First-principles data

formula	symmetry	system	experiment	method	remark	result
Ga3Al3As5Sb	Cm	+2% biaxial strain in (001), no Poisson relaxation	-	DFT-PBE	doubtful: the gap is so narrow that the bands may be inverted	harmonic average of the effective mass of holes over crystal directions 0.075 m0
Cd3MgTe2Se2	Pm	-	-	DFT-PBEsol	-	mean bond length between the Mg site and its 4 nearest neighbours 2.702 Å
half-Heusler TiPtSn	-	-1.5% (001) biaxial strain	-	DFT-HSE06	-	calculated minimum vertical band gap 2.198 eV
WSn2	P6422	-	-	DFT-PBE	-	average volume per atom 20 Å³/atom
CdNi2O4	Fd-3m	-	-	DFT (LDA)	-	density of states N(E) averaged over approximately E_F ± 0.4 eV 0.596 states/eV per atom; spin polarisation near the Fermi level 56.11 %; maximum atom-resolved spin moment 0.657 Bohr magnetons
Ni2B2O5	P-1	-	-	PBE+U	-	net magnetization 0.2 μB/atom
WMoSe4	-	2D sheet	-	DFT-PBEsol	-	calculated minimum vertical band gap 1.473 eV
YNbCu2Si4	P4mm	-	-	PET-MAD-S 1.6 (machine-learned potential)	-	compression modulus 119 GPa
Co2OS	R3m	-	-	DFT-PBEsol	doubtful: it includes the strain energy of another functional's geometry	E_f -0.3 eV atom⁻¹
FeSbAs	Pmn21	-0.5% biaxial strain in the (001) plane	-	DFT-PBE	-	E_strain 0.849 meV per atom; ⟨σ_∥⟩ (tension positive) -1.474 GPa
CsNiSn3O8	Cm	-	-	DFT-r2SCAN	-	maximum atom-resolved spin moment 1.070 Bohr magnetons
Si5C4Sn	R3m	at a pressure of 20 GPa	-	DFT-PBEsol	-	average volume per atom 11 Å³/atom
Ca2Mg2OF6	Pmmn	-	-	PBE+D3(BJ)	-	calculated E_gap 4.8 eV
Ge2BiGaTe5	P3m1	at a pressure of 3 GPa	-	DFT (LDA)	-	calculated E_gap 0.0 eV
Sn4Se5S3	Cm	-	-	LAK	-	calculated E_gap 1.0 eV
MgZn4S5	R3m	+3% (0001) biaxial strain	-	PBE+D3	-	harmonic average of the effective mass of holes over crystal directions 0.489 m0
Li2AgSn	F-43m	-	volume 17.58 Å³/atom (diffraction)	DFT-PBEsol	-	average volume per atom 17 Å³/atom
demicheleite-(I) (bismuth sulfide iodide)	-	-	-	r2SCAN+rVV10	doubtful	harmonic average of the effective mass of holes over crystal directions 0.980 m0
B5P2As2Sb	I-4m2	-	-	PBEsol0	-	calculated minimum vertical band gap 1.663 eV
W4Se7Te	Pm	-0.8% (001) biaxial strain	-	r2SCAN+D3(BJ)	-	maximum distance from Te to its first-shell neighbors 2.702 Å; relative change in the (001) interplanar spacing 0.354 %
Mo2Pt4NiSi5	Pm	-	-	PET-OMat-S (machine-learned potential)	without LO-TO splitting	maximum zone-center phonon frequency (no LO-TO splitting) 404 cm-1
CdZnTe2	P3m1	-	-	DFT-PBE	-	compression modulus 38 GPa
CoNi3Al4	Im-3m	-	-	MEAM (force field)	-	average volume per atom 12 Å³/atom
spinel cobalt(II,III) sulfide	-	-	volume 14.91 Å³/atom (diffraction)	SevenNet-l3i5 (machine-learned potential)	-	average volume per atom 14 Å³/atom